{"formula": "monoclinic AuGaZrO4", "sg": "C2/c", "xc": "r2SCAN+rVV10", "volume per atom [Å^3/atom]": 12.7}
{"formula": "orthorhombic Co2FeGa", "sg": "Cmcm", "xc": "revTPSS", "volume per atom [Å^3/atom]": 11.2, "expt.": "Co2FeGa (Fm-3m): volume 11.80 Å³/atom (diffraction)"}
{"formula": "trigonal Rh2Sn6Ge", "sg": "P-3m1", "xc": "DFT (r2SCAN)", "volume per atom [Å^3/atom]": 25.4}
{"formula": "tetragonal Co3RhSi2", "sg": "P4/nmm", "xc": "DFT (r2SCAN)", "volume per atom [Å^3/atom]": 11.7}
{"formula": "MgW2MoN6", "sg": "R3m", "xc": "DFT-PBEsol", "volume per atom [Å^3/atom]": 9.5}
{"formula": "monoclinic Sc4B3Bi", "sg": "Cm", "xc": "DFT (r2SCAN)", "volume per atom [Å^3/atom]": 16.6}
{"formula": "monoclinic AcSbS3", "sg": "C2/c", "xc": "r2SCAN+rVV10", "volume per atom [Å^3/atom]": 26.7}
{"formula": "Au2GaSi2", "sg": "P21/m", "xc": "DFT (r2SCAN)", "volume per atom [Å^3/atom]": 19.3}
{"formula": "orthorhombic ZnTi2GeS6", "sg": "Imma", "xc": "r2SCAN+rVV10", "volume per atom [Å^3/atom]": 19.3}
{"formula": "Zr2VFe3", "sg": "P63/mmc", "xc": "DFT-PBEsol", "volume per atom [Å^3/atom]": 14.1}
{"formula": "monoclinic GaCrO3", "sg": "C2/m", "xc": "r2SCAN+U", "volume per atom [Å^3/atom]": 10.6}
{"formula": "ScHfMn3Co", "sg": "Cm", "xc": "DFT (r2SCAN)", "volume per atom [Å^3/atom]": 15.1}